First-principles data

We ran hybrid DFT (HSE06) on hexagonal GaYGe [P63/mmc] (remark: without LO-TO splitting) and found that its highest phonon wavenumber at q = 0 (without LO–TO splitting) is 271 cm^-1.
When trigonal PtTiSnSe6 [P-31c] is calculated with rev-vdW-DF2, the cell volume per atom is 23.6 A^3/atom.
We ran TASK on monoclinic ZrSe3 [P21/m] (+2.25% shear strain between [010] and [100]) and found that its calculated bandgap is 0.94 eV. As measured, unstrained ZrSe3 (P21/m) has a band gap of 1.1 eV (single crystal, 295 K, optical absorption).
When cubic MgCoTi2 [F-43m] (on the lattice of Mn2CoMg) is calculated with DFT (LDA), the D(E) averaged from about 0.2 eV below to about 0.2 eV above EF is 1.590 states/eV per atom, the avg. Fermi velocity vF is 1.650 10⁵ m/s, the highest spin magnetic moment among all atomic sites is 0.000 μB and the spin polarisation in the vicinity of the Fermi level is 47.38 %.
When orthorhombic Ga2Ru4MnMg [Immm] is calculated with DFT (r2SCAN), the total magnetic moment per atom is 0.18 μ_B/atom.
When GaAlPAs [Pmm2] (+2.25% biaxial strain in the (100) plane) is calculated with DFT-PBEsol (remark: doubtful), the low-frequency dielectric constant is 13.1.
When Mg2PbCl6 [P-31m] (+3% biaxial strain in the (0001) plane, other dimensions held) is calculated with DFT-PBEsol (remark: doubtful), the directional harmonic mean hole mass ⟨1/mh*⟩⁻¹ is 1.079 m_e.
When TiMnFe2Ir2Al2 [I-4] is calculated with DFT-PBEsol, the calculated bandgap is 0.00 eV.
We ran DFT-PBEsol on SbGaCl6 [R-3] and found that its conduction-band effective mass is 0.96 m_e.
We ran HSE06+D3(BJ) on tetragonal YOI [P4/nmm] and found that its calculated bandgap is 4.47 eV.
We ran DFT (LDA) on trigonal Al2CuNiRh [P3m1] (at 3 GPa) and found that its D(E) averaged from about 0.2 eV below to about 0.2 eV above EF is 0.465 states/eV per atom.
When monoclinic SiO2 [P21/c] (-2.25% biaxial strain in the (100) plane) is calculated with DFT-PBEsol, the conduction-band effective mass is 0.56 m_e. Experimentally, SiO2 (amorphous) has an electron mass of 0.5 m_e (film, tunnelling effective mass, thermally grown thin oxide, Fowler-Nordheim tunnelling).
We ran rVV10 on monoclinic C22H18N4O6S2 [P21/c] (+1.5% uniaxial strain along [100], other dimensions held) and found that its directional harmonic mean hole mass ⟨1/mh*⟩⁻¹ is 3.576 m_e, its strain-induced change in total energy is 0.291 meV atom⁻¹ and its applied uniaxial stress (σ > 0 for tension) is 0.594 GPa.
When monoclinic AgRbCsAs [P21/m] is calculated with TASK (remark: doubtful), the conduction-band effective mass is 0.51 m_e.
We ran r²SCAN-L on HfNbCS [P3m1] (remark: doubtful: it includes the strain energy of another functional's geometry) and found that its ΔEf is -1.20 eV atom⁻¹.
When orthorhombic ordered NiAl0.5In0.5 [Pmma] is calculated with hybrid DFT (HSE06), the D(E) averaged from about 0.4 eV below to about 0.4 eV above EF is 0.323 states/eV per atom.
We ran hybrid DFT (HSE06) on orthorhombic IrCo5Ti6 [Immm] (-2% uniaxial strain along [010]) and found that its calculated bandgap is 0.00 eV.
We ran BLYP on CoN [F-43m] (-1% biaxial strain in the (110) plane) and found that its cell volume per atom is 9.9 A^3/atom.
When monoclinic C4H10N2S4 [P21/c] (+3% shear strain between [010] and [001]) is calculated with r²SCAN+D3(BJ), the conduction-band effective mass is 1.32 m_e.
When MgAgAs-type PdErSb is calculated with DFT-PBEsol, the total magnetic moment per atom is 0.90 μ_B/atom.
When tetragonal RhFe4Ti5 [P4/mmm] is calculated with DFT-PBEsol, the ΔEf is -0.53 eV atom⁻¹.
When cubic Na3SbSe4 [I-43m] (at 4.5 GPa) is calculated with DFT-PBEsol (remark: without LO-TO splitting), the highest phonon wavenumber at q = 0 (without LO–TO splitting) is 261 cm^-1.
When orthorhombic GaHg2CuSe4 [Aem2] is calculated with DFT (r2SCAN), the energy per atom referenced to the I-4 atomic arrangement is 6.300 meV atom⁻¹.
We ran r²SCAN50 on rhombohedral Ge6TiTe8 [R-3] and found that its calculated smallest direct gap is 3.003 eV.